α-SnS, (001) plane strained biaxially by +1.5% by HSE06 (remark: without LO-TO splitting) -> highest Γ-point phonon frequency 300 cm^-1
Ti$_2$GaGe$_3$ [Amm2], (001) plane strained biaxially by +1.6% by PBEsol (remark: without LO-TO splitting) -> highest Γ-point phonon frequency 283 cm^-1
Mg$_4$Sc$_4$ZnNi [Cmmm] by HSE06 (remark: without LO-TO splitting) -> highest Γ-point phonon frequency 267 cm^-1
chalcopyrite CuGaSe$_2$, (100) plane strained biaxially by -0.5% by HSE06 (remark: without LO-TO splitting) -> highest Γ-point phonon frequency 249 cm^-1 [experiment: unstrained CuGaSe2 (I-42d): highest zone-centre phonon 257 cm⁻¹ (polarised infrared reflectivity)]